Computed values

CaBeSi2C3 in P63/mmc by DD-r2SCANH -> calculated energy band gap 1.3 eV
La5Si4 in Pnma by r²SCAN -> mean atomic volume 28 Å3/atom; vs experimental value: La5Si4 (P41212): volume 27.78 Å³/atom (diffraction)
BiCu6O8 in Fm-3m by r²SCAN -> shear modulus μ 43 GPa, modulus of elasticity in tension 116 GPa
Sc2SnS4 in Pnma by r²SCAN -> mean atomic volume 22 Å3/atom